{"formula": "ordered GeS0.5Se0.5", "case": "nanosheet, under an in-plane biaxial strain of -1%", "xc": "WC", "electron affinity [eV]": 3.3}
{"formula": "Ti2ZrN3", "sg": "I4/mmm, tetragonal", "xc": "PBEsol", "density [g/cm³]": 6.162, "mean distance to the nearest neighbour [Å]": 2.086, "lattice constant a [Å]": 3.079, "lattice constant c [Å]": 13.02, "mean distance from the Ti site to its 6 nearest neighbours [Å]": 2.168}
{"formula": "ordered CuGa0.25Al1.75", "sg": "R3m, rhombohedral", "xc": "MACE-MPA-0 (machine-learned potential)", "bulk modulus [GPa]": 96}
{"formula": "BaMgOS", "sg": "Cmcm, orthorhombic", "xc": "MACE-MPA-0 (machine-learned potential)", "formation energy [eV/atom]": -2.2}
{"formula": "SrSbNO2", "sg": "I4/mcm", "xc": "r2SCAN", "remark": "doubtful", "density of states within about 0.4 eV of the Fermi level [states/eV per atom]": 0.082}
{"formula": "RuFeO3", "sg": "R3m, rhombohedral", "xc": "PBE", "volume [Å³/atom]": 13}
{"formula": "Sc3BSn", "sg": "Pm-3m", "xc": "PBE", "remark": "without LO-TO splitting", "highest zone-center phonon [cm-1]": 471}
{"formula": "K3Co2Cl7", "sg": "I4/mmm, tetragonal", "xc": "PBE", "remark": "doubtful", "density of states within about 0.4 eV of the Fermi level [states/eV per atom]": 0.655, "spin polarisation near the Fermi level [%]": -83.46}
{"formula": "CsBr2Cl", "sg": "P4/mmm", "xc": "HSE06@PBE", "remark": "doubtful: the step to a band edge, which was taken from another method's bands, may not hold here", "calculated band gap [eV]": 2.8}
{"formula": "ordered GaP0.5As0.5", "sg": "P3m1, trigonal", "xc": "LDA", "hole mass (harmonic mean over directions) [m_e]": 0.159}
{"formula": "Ba2CdB6O12", "sg": "R-3, rhombohedral", "xc": "PBE", "volume [Å³/atom]": 13}
{"formula": "SnF2 (tin difluoride)", "sg": "P41212, tetragonal", "case": "P212121 starting geometry", "xc": "HSE06@PBE", "calculated band gap [eV]": 4.1}
{"formula": "CuScF4", "sg": "R-3m, rhombohedral", "xc": "PBE", "remark": "doubtful: it includes the strain energy of another functional's geometry", "formation energy [eV/atom]": -2.8}
{"formula": "MoSnS4", "case": "nanosheet", "xc": "HSE06", "remark": "doubtful: this k-mesh is coarse for a metal", "work function [eV]": 6.0}
{"formula": "Al3Nb3N8", "sg": "P-6, hexagonal", "case": "under 15 GPa", "xc": "LDA", "lattice constant a [Å]": 7.909, "lattice constant c [Å]": 3.182, "density [g/cm³]": 4.544, "mean distance to the nearest neighbour [Å]": 1.818}
{"formula": "Al4PbSi", "sg": "R3m", "xc": "PBE", "calculated band gap [eV]": 0.0}
{"formula": "delafossite AgTaN2", "sg": "R-3m", "xc": "PBE", "electron effective mass [m_e]": 0.35}
{"formula": "NbTi3O8", "sg": "C2/m, monoclinic", "case": "under uniaxial strain of +1.2% in the [100] direction", "xc": "MACE-MPA-0 (machine-learned potential)", "volume [Å³/atom]": 11}
{"formula": "ordered NiSi0.25Ge0.75", "sg": "Pm, monoclinic", "case": "biaxially strained by -2.4% in the (100) plane", "xc": "PBE", "density of states within about 0.2 eV of the Fermi level [states/eV per atom]": 0.278}
{"formula": "Ge2N2O", "sg": "Cmc21", "xc": "PBE", "formation energy [eV/atom]": -0.5}
{"formula": "Sr2TiSnO6", "sg": "I4/m, tetragonal", "case": "under uniaxial strain of +3% in the [001] direction", "xc": "HSE06", "calculated smallest direct gap [eV]": 4.294}
{"formula": "ordered Zr0.5Ti0.5S1.5Se0.5", "sg": "P3m1, trigonal", "case": "sheared by +5.4% between the [1-100] and [0001] axes", "xc": "r2SCAN+D3(BJ)", "energy relative to the unstrained cell [meV/atom]": 2.670, "shear stress [GPa]": 0.758}
{"formula": "shandite Ni3Sn2S2", "xc": "PBEsol", "lattice constant a [Å]": 5.420, "lattice constant c [Å]": 13.04, "density [g/cm³]": 7.172, "mean distance to the nearest neighbour [Å]": 2.315, "shortest distance from Sn to its first shell of neighbours [Å]": 2.678, "longest distance from Sn to its first shell of neighbours [Å]": 2.852, "measured": "a = 5.468, c = 13.192 Å (shandite, rhombohedral, 293 K, hexagonal setting, powder XRD), density 6.97 g/cm³ (rhombohedral, calculated from X-ray cell)"}
{"formula": "thortveitite-type indium digermanate", "case": "biaxially strained by +3.6% in the (010) plane, cell otherwise fixed", "xc": "HSE06@PBE", "calculated smallest direct gap [eV]": 2.833, "measured": "unstrained In2Ge2O7 (C2/m): band gap 4.43 eV"}
{"formula": "Nb4V2As5", "sg": "Ibam, orthorhombic", "xc": "PBE", "lattice constant a [Å]": 7.709, "lattice constant b [Å]": 18.15, "lattice constant c [Å]": 5.100}
{"formula": "ordered Hf0.5Zr0.25Ti0.25O2", "sg": "P-42m, tetragonal", "xc": "PBEsol", "remark": "doubtful", "electron effective mass [m_e]": 1.96}
{"formula": "cubic perovskite lanthanum scandium oxide", "xc": "PBE", "volume [Å³/atom]": 14, "measured": "LaScO3 (Pnma): volume 13.31 Å³/atom (diffraction)"}
{"formula": "CoFe", "sg": "Cmmm", "case": "-0.5% uniaxial strain along [001]", "xc": "PBEsol", "lattice constant a [Å]": 2.790, "lattice constant b [Å]": 3.973, "lattice constant c [Å]": 3.919, "density [g/cm³]": 8.776, "mean distance to the nearest neighbour [Å]": 2.405, "shortest distance from Fe to its first shell of neighbours [Å]": 2.405, "measured": "unstrained CoFe (wairauite, Pm-3m): density 8.2 g/cm³"}
{"formula": "FeAsS (iron arsenide sulfide)", "sg": "P21/c, monoclinic", "case": "biaxially strained by -1% in the (100) plane", "xc": "PBE", "remark": "doubtful: the k-points may have missed a band edge, or a crossing of bands", "hole mass (harmonic mean over directions) [m_e]": 0.933}
{"formula": "AgLiS", "sg": "Cmcm, orthorhombic", "case": "biaxially strained by -1% in the (010) plane", "xc": "mBJ", "calculated smallest direct gap [eV]": 2.242}
{"formula": "Ta (elemental tantalum)", "sg": "Im-3m, cubic", "xc": "PBE", "elastic constant C44 [GPa]": 77.42, "measured": "C44 82 GPa (bcc)"}
{"formula": "CoPtAl2", "sg": "P4/mmm", "xc": "PET-OMat-S (machine-learned potential)", "lowest optical phonon at the zone centre (negative if imaginary) [cm⁻¹]": 120.8}